AlGa7N8 (space group Cm, #8), -0.5% [010] uniaxial strain
functional: PBE
volume: 11.6 Å³/atom

Ge3Ni8Si (space group P-6m2, #187)
functional: PBEsol
volume: 11.3 Å³/atom

TaP (tantalum monophosphide) (space group I4_1md, #109)
functional: PET-OMAD-S (machine-learned potential)
volume: 15.4 Å³/atom

Mo2S3Se (space group Pmm2, #25)
functional: MACE-MPA-0+D3(BJ) (machine-learned potential)
volume: 18.3 Å³/atom

CuSScTe (space group Pmm2, #25)
functional: r2SCAN
volume: 21.7 Å³/atom

C3Hf2Ta (space group P-3m1, #164)
functional: SevenNet-l3i5 (machine-learned potential)
volume: 12.1 Å³/atom

WMoN2 (space group Pmm2), +1% biaxial strain in the (010) plane
functional: revTPSS
volume: 10.3 Å³/atom

Br2CuFTa (space group Pmmm, #47)
functional: PET-OMat-S (machine-learned potential)
volume: 23.2 Å³/atom

In3P2Sb (space group P3m1, #156), (0001) in-plane biaxial strain of -1%
functional: LDA
volume: 27.4 Å³/atom

KAlZr2O6 (space group Amm2), started as Amm2
functional: PBEsol
volume: 18.0 Å³/atom

BaSrTi2O6 (BST 50/50) (space group I4mm, #107)
functional: PBEsol
volume: 12.3 Å³/atom

C2TiV (space group Pmmm, #47)
functional: PBE
volume: 10.0 Å³/atom

HfSe8TaZr2 (space group P2/m, #10), -3.6% [001] uniaxial strain
functional: PBE+D3(BJ)
volume: 22.6 Å³/atom

zinc blende technetium mononitride
functional: PET-MAD-S 1.6 (machine-learned potential)
volume: 11.9 Å³/atom

CdO2Zn (space group P3m1, #156), pressure: 20 GPa
functional: PBEsol
volume: 12.1 Å³/atom

K2MgH4 (space group I4/mmm), +3.6% biaxial strain in the (001) plane
functional: AM05
volume: 16.6 Å³/atom
expt.: unstrained K2MgH4 (I4/mmm): volume 15.82 Å³/atom (diffraction)